compound, symmetry, method, remark, result, measured
BaNiIrP₂, "I4̄m2, #119", r2SCAN meta-GGA, elastically unstable, elastic stiffness constant C11 161 GPa; elastic stiffness constant C12 38.0 GPa; elastic stiffness constant C13 64.5 GPa; elastic stiffness constant C33 124 GPa; elastic stiffness constant C44 35.4 GPa; elastic stiffness constant C66 -2.3 GPa, -
W₄Pt₅Cu, "P4/mmm, #123", r2SCAN meta-GGA, -, reflectivity at 450 nm 60 %; reflectivity at 550 nm 58 %; reflectivity at 633 nm 59 %; reflectivity at 650 nm 61 %, -
Sr₂SnGeSe₄, "P2/m, #10", r2SCAN+rVV10 shifted to the HSE06 gap, -, refractive index at 589 nm normal to the ab plane 3.27; refractive index at 589 nm for light polarized along b 3.50; index of refraction along a at a wavelength of 589 nm 3.50, -
CuScTe₂, "P3m1, #156", r2SCAN+rVV10 shifted to the HSE06 gap, -, computed E_onset − Eg 0.66 eV; photon energy at which the direct absorption coefficient reaches 10 μm⁻¹ 1.64 eV; optical absorption coefficient for vertical transitions at a wavelength of 589 nm 32 per μm; photovoltaic efficiency limit of a 0.5 μm film from direct optical transitions 14.4 %, -
C14H9ClN2O2, P21, r2SCAN+rVV10, -, electron effective mass along b 7.9 m_0; electron effective mass me* at 11° from c 13 m_0, -
Ni₅V(PO₄)₆, "R3, #146", r2SCAN+U, -, average Bader charge of Ni 1.51 e; average Bader charge of V 2.45 e; average Bader charge of P 3.89 e; average Bader charge of O -1.39 e, -
CaRuO₄F, "C2/m, #12", r2SCAN meta-GGA, -, total magnetic moment per atom 0.00 Bohr magnetons per atom, -
LaCuZnAl2, Imm2, r2SCAN meta-GGA, -, average Bader charge of La 1.43 e; average Bader charge of Cu -1.44 e; average Bader charge of Zn -0.53 e; average Bader charge of Al 0.27 e, -
AgNiS₂, "R3̄m, #166", r2SCAN meta-GGA, -, dNN(Ni–S) 2.30 Å; dNN(Ag–S) 2.37 Å, -
Hf2PtGe2, C2/m, r2SCAN meta-GGA, -, DOS at the Fermi level 0.29 per eV per atom, -
Re2OCl8, C2/m, r2SCAN+rVV10 shifted to the HSE06 gap, -, photon energy at which the direct absorption coefficient reaches 10 μm⁻¹ 1.82 eV; optical absorption coefficient for vertical transitions at a wavelength of 589 nm 26 per μm; photovoltaic efficiency limit of a 0.5 μm film from direct optical transitions 31.3 %, -
Cs₄Cd₂PbSn, "Amm2, #38", r2SCAN shifted to the HSE06 gap+SOC, -, long-wavelength refractive index 3.23; ion-clamped dielectric constant 10.5; real part of the complex refractive index at 589 nm 3.47; optical anisotropy Δn in the long-wavelength limit 0.654; birefringence Δn at 589 nm 1.327; photon energy at which the direct absorption coefficient reaches 1 μm⁻¹ 0.89 eV, -
TcRh₆Sn, "P4/mmm, #123", r2SCAN meta-GGA, -, Tc-4d N(EF) per eV per Tc atom 1.18; Rh-4d N(EF) per eV per Rh atom 0.59; Sn-5s N(EF) per eV per Sn atom 0.015; Sn-5p N(EF) per eV per Sn atom 0.15, -
Ca₂GaAlO₅, "Cmc2₁, #36", r2SCAN meta-GGA, -, abs(CQ) for Al 8.77 MHz; frequency of the uppermost Al NQR line 2.55 MHz, -
foordite SnNb₂O₆, -, HSE06 hybrid DFT, -, computed direct gap Eg^dir 2.63 eV; computed Eg (with SOC) 2.50 eV; computed SOC-corrected minimum direct gap 2.63 eV, band gap 2.4 eV
Cs₂Rb₃ReO₆, "C2/m, #12", r2SCAN meta-GGA, -, abs(CQ) for Re 108 MHz; frequency of the uppermost Re NQR line 31.2 MHz, -